First-principles data

Q: What does r2SCAN give for ZrCo2Ge (space group P63/mmc)?
A: The ΔE_f is -0.4 eV per atom.

Q: What does r2SCAN give for Nb2MgSe4 (space group Pbcn)?
A: The ΔE_f is -1.1 eV per atom.

Q: What does r2SCAN+U give for Mn2Co4Cu3KO12 (space group P321)?
A: The ΔE_f is -1.4 eV per atom.

Task: estimate the r2SCAN result for SnHgCu2Te4 (space group I-42m).
Answer: ΔE_f -0.2 eV per atom

Task: estimate the r2SCAN result for Ge5As4 (space group P21/m).
Answer: ΔE_f 0.0 eV per atom

Q: What does HSE06 give for CdCaO2 (space group P4/mmm)?
A: The ΔE_f is -2.0 eV per atom.

Q: What does r2SCAN+rVV10 give for Cs2BeSiTe4 (space group C2)?
A: The ΔE_f is -0.7 eV per atom.

Q: What does r2SCAN+rVV10 give for Al2Cd2Te5 (space group C2)?
A: The ΔE_f is -0.5 eV per atom.

Task: estimate the r2SCAN result for WCuN2 (space group P63/mmc).
Answer: ΔE_f -0.2 eV per atom

Q: What does r2SCAN+U give for Ti11NiO24 (space group C2/m)?
A: The ΔE_f is -3.1 eV per atom.

Q: What does r2SCANh give for Zn8RhGe6TaO24 (space group P-1)?
A: The ΔE_f is -1.7 eV per atom.

Task: estimate the r2SCAN result for Cu3SbS4 (space group Pmn21).
Answer: ΔE_f -0.3 eV per atom
Experimentally, Cu3SbS4 (I-42m) has a formation enthalpy of -248 kJ/mol (powder, 298 K, EMF).

Task: estimate the HSE06 result for Ti3O3N2 (space group Cmc21).
Answer: ΔE_f -2.5 eV per atom

Q: What does r2SCAN+U give for Hf3WMoP6O24 (space group R3)?
A: The ΔE_f is -2.8 eV per atom.

Task: estimate the r2SCAN result for Ba2RbIO6 (space group R-3).
Answer: ΔE_f -1.9 eV per atom

Q: What does r2SCAN give for ordered Li3Ba0.5Ca1.5PN4 (space group P-3m1)?
A: The ΔE_f is -1.0 eV per atom.